Calculated properties

With DFT-r2SCAN, we obtain for europium-site hafnium in Ag5Eu (P6/mmm) (1 out of 6) a DOS within ~0.4 eV of E_F of 1.013 states/eV per atom, an electron spin polarization in an energy window around E_F of 60.00 %, a total magnetization of the cell of 37.77 μB and a maximum local spin moment of 6.997 μB.
Calculations on O2Zr (P4_2/nmc) with GW (G0W0@HSE06) yield a computed widest gap in the density of states around E_F of 6.128 eV and a computed energy of the lowest unoccupied state relative to the highest occupied state of 6.128 eV. As measured, it has a band gap of 5.8 eV (tetragonal).
With r²SCAN+rVV10, we obtain for Ge4SSe3 (Pm) (remark: doubtful: two programs disagree under rev-vdW-DF2) a computed widest gap in the density of states around E_F of 1.116 eV and a computed energy of the lowest unoccupied state relative to the highest occupied state of 1.116 eV. In the lab, GeS0.25Se0.75 (alloy, Pnma) shows a band gap of 1.27 eV (nanostructure, diffuse reflectance).
With DFT-HSE06, we obtain for Ag2SrTe2 (C2/c) a computed E_g^dir of 1.819 eV.
With DFT-PBEsol, we obtain for MoNb (311) (Fd-3m) (7.7 Å thick film) an E_vac − E_F of 3.97 eV.
With GAM, we obtain for HfS6SnTi (Cm) (remark: doubtful: it includes the strain energy of another functional's geometry) a ΔE_f of -0.70 eV/atom.
With MACE-MPA-0 (machine-learned potential), we obtain for IrNa2O4 (C2/m) (remark: without LO-TO splitting) a highest-frequency Γ mode without LO–TO splitting of 696 cm^-1.
Calculations on the (100) surface of Ba2RhPdGa (P4/nmm) (8.9 Å film) with vdW-DF2 (remark: doubtful: it includes the strain energy of another functional's geometry) yield a surface formation energy of 0.71 J m-2.
With r²SCAN+rVV10, we obtain for the (001) surface of BaAu2SiSe4 (I222) (12.4 Å film) (remark: doubtful: it includes the strain energy of another functional's geometry) a surface formation energy of 0.43 J m-2.
Calculations on KS2Sc (11-20) (R-3m) (9.5 Å thick film) with DFT-HSE06 yield a mean nearest-neighbour distance of 2.666 Å, a vertical distance between the film's topmost and bottommost nuclei of 8.472 Å and a shortest interatomic distance of 2.435 Å.
With DFT-r2SCAN, we obtain for CdSe2Zn (100) (Pmn2_1) (6.2 Å thick film) an electron affinity of 3.74 eV.
Calculations on selenium-site chlorine (site 1 of 3) in a sheet of In6S2Se3Te (11.1% Cl substitution) with DFT-HSE06 (remark: doubtful: the k-mesh, or the interpolation on it, may be too coarse) yield an E_vac − E_F of 4.24 eV.
With PET-OMat-S (machine-learned potential), we obtain for germanium-site gallium (site 4 of 7) in CGe13 (I-4m2) (1 out of 26) a substitution energy of 0.18 eV.
With DFT-r2SCAN, we obtain for yttrium-site lanthanum (next to 3 Ge and 3 Te) in Ge3PtTe4Y8 (R-3m) (1 out of 16) an a of 8.486 Å, a lattice parameter c of 21.46 Å, an average distance from the impurity site to the 6 nearest atoms of 3.110 Å and a relative variation of the volume per atom of 1.185 %.
Calculations on sulfur-site antimony (next to 3 Bi) in BiS3Sc (P2_1/m) (1 out of 24) with DFT-r2SCAN yield a total magnetization of the cell of 1 μB and a maximum local spin moment of 0.439 μB.
With HISS, we obtain for AlMg4Sc5 (110) (P4/mmm) (9.9 Å thick film) a computed band-gap energy of 0.00 eV.
Calculations on GdPdSn (P-62m) with DFT-r2SCAN yield a DOS within ~0.4 eV of E_F of 0.337 states/eV per atom, an electron spin polarization in an energy window around E_F of 2.48 % and a maximum local spin moment of 6.842 μB.
Calculations on zinc-site gold (site 2 of 3) in CaSc2Zn9 (C2/m) (1 out of 27) with DFT-PBEsol yield a DOS within ~0.4 eV of E_F of 0.602 states/eV per atom.
Calculations on the (010) surface of Fe2Pt2PdNi (Cm) (5.7 Å film) with DFT-r2SCAN yield an E_vac − E_F of 4.87 eV.
With AM05, we obtain for aluminum-site niobium in Al2CuO4 spinel (1 out of 8) (remark: doubtful: it includes the strain energy of another functional's geometry) a substitution energy of -0.26 eV.
Calculations on CaGaScZn (110) (F-43m) (4.9 Å thick film) with DFT (LDA) yield a computed band-gap energy of 0.00 eV.
With DFT-PBEsol, we obtain for a neutral O interstitial in W2MnB2 (P4/mbm) (30-atom cell) (remark: not the ground state; doubtful) a maximum local spin moment of 1.627 μB.
Calculations on In substituting for Lu in M-type LuTaO4 (C2/c) (1 in 4) with DFT-r2SCAN yield a substitution energy of 5.97 eV.
Calculations on aluminum-site tungsten in 211 MAX phase AlCTi2 (1 out of 8) with DFT-r2SCAN yield a DOS within ~0.4 eV of E_F of 0.530 states/eV per atom.